Calculated properties

At the r2SCAN meta-GGA level, Sc2PdO4 (Immm) shows a net magnetic moment μ of 0.00 μB per atom.
At the HSE06 hybrid DFT level, AgCu2AsS4 (I-4) shows a calculated lowest direct bandgap of 0.88 eV.
At the r2SCAN meta-GGA level, Co16Mn9Si7 (Fm-3m) shows a calculated Eg of 0.00 eV.
According to G0W0 with spin-orbit coupling, orthorhombic Bi2Se3 (Pnma) has a calculated Eg of 1.08 eV. Measurements on Bi2Se3 (rhombohedral alpha, R-3m) find a band gap of 0.35 eV.